Simulation summary

Crystal  Symmetry  Case  Method  Mean atomic volume [Å³/atom]  experiment
N2O4  C2/m  no spin  r2SCAN+rVV10  14.1  N2O4 (P21/c): volume 13.54 Å³/atom (228 K, diffraction)
BiGeTaO6  Cc  -  r2SCAN+rVV10  11.6  -
Hf<sub>5</sub>Si<sub>3</sub>C  P6<sub>3</sub>/mcm  -  DFT-r2SCAN  16.5  -
BiMg<sub>7</sub>  P-6m2  -  DFT-PBE  23.9  -
RuLiO<sub>3</sub>  P6<sub>3</sub>22  -  DFT-r2SCAN  9.0  -
BrCl<sub>3</sub>O  P2<sub>1</sub>  -  rev-vdW-DF2  25.8  -
Re<sub>3</sub>WN<sub>4</sub>Cl<sub>8</sub>  C2  -  r2SCAN+U+rVV10  19.5  -
InRh<sub>3</sub>Ba<sub>2</sub>  R-3m  -  DFT-r2SCAN  22.0  -